Calculated properties

fct CoPt
functional: AM05
electronic DOS in a window of about ±0.2 eV centered on the Fermi energy: 1.115 states/eV per atom
⟨v_F⟩: 3.946 10⁵ m/s
spin polarization around the Fermi energy: -61.59 %
largest single-site spin moment (m_max): 1.814 Bohr magnetons
measured: ordered moment 1.7 μB (for Co, on a powder)